SnC3 (tin carbide) (Imm2, no. 44) | PET-MAD-S 1.6 (machine-learned potential) | average volume per atom: 10.4 Å³ per atom
AlSc2InN4 (aluminum scandium indium nitride) (P4/mmm, no. 123) | SevenNet-0 (machine-learned potential) | average volume per atom: 11.3 Å³ per atom
8H-ZnS | MACE-MPA-0+D3(BJ) (machine-learned potential) | average volume per atom: 19.5 Å³ per atom; vs measured: volume = 19.71 Å³/atom (8-layer polytype, diffraction)
TaNb3C2N2 (Pmm2, no. 25), (001) in-plane biaxial strain of +0.5% | BLYP | average volume per atom: 11.8 Å³ per atom
Na2FeAlF7 (sodium iron aluminum fluoride) (Imma, no. 74) | PBE+U | average volume per atom: 12.8 Å³ per atom
Sr2HfZrO6 (strontium hafnium zirconium oxide) (P4/mcc, no. 124), (001) in-plane biaxial strain of +1.5%, no out-of-plane cell relaxation | PBE | total energy per atom referenced to zero strain: 5.934 meV atom⁻¹ | mean in-plane stress σ_∥ (positive = tensile): 4.567 GPa
SnSiGe2 (R3m, no. 160), (0001) in-plane biaxial strain of +3% | PBEsol | average volume per atom: 26.2 Å³ per atom
CuGaO2 (Cmc21), -1.5% biaxial strain in the (001) plane | rev-vdW-DF2 | average volume per atom: 12.0 Å³ per atom; vs measured: unstrained CuGaO2 (R-3m): volume = 11.32 Å³/atom (diffraction)
SnSeTe (P3m1, no. 156), in the unit cell of ZrSeTe | PBE+D3(BJ) | bulk modulus B: 41 GPa
Rb2MnSe2 (rubidium manganese selenide) (Ibam, no. 72), in the unit cell of Rb2MnS2 | PBE | net magnetization: 1.00 Bohr magnetons per atom
Ag2S (silver sulfide) (Pn-3m, no. 224) | PBE | average volume per atom: 27.3 Å³ per atom; vs measured: Ag2S (P21/c): volume = 17.97 Å³/atom (diffraction)
W4S3Se5 (Cm, no. 8), Cm configuration, 45% heteroatomic pairs | PBE | calculated minimum direct energy gap: 1.317 eV
anti-rutile Ti2N | rSCAN | DOS near E_F (about ±0.2 eV): 0.464 states/eV per atom
InSbSe3 (R3m, no. 160) | GW (G0W0 from PBE) | calculated minimum direct energy gap: 0.833 eV; vs measured: InSbSe3 (Pnma): band gap = 0.92 eV (optical measurement)
Si5C2Ge3 (I-4m2), +3% biaxial strain in the (001) plane, other dimensions held | GFN1-xTB (tight binding) | calculated electronic band gap: 0.00 eV
Ge2In2STe4 (Cm, no. 8) | MS2 (remark: doubtful: it includes the strain energy of another functional's geometry) | formation energy: -0.14 eV atom⁻¹